Calculated properties

Within TPSS, PdNiCa₂ (Fm3̄m) (constrained to the Ca₂PtPd lattice) (remark: doubtful) is found to have a net magnetic moment of 0.0 μB/atom.

Within DFT (r2SCAN), SnFeMn₂ (F4̄3m) is found to have a net magnetic moment of 2.3 μB/atom. Experiment gives SnFeMn2 (alloy, P63/mmc) a saturation moment per atom of 1.045 μB (5 K, neutron powder diffraction).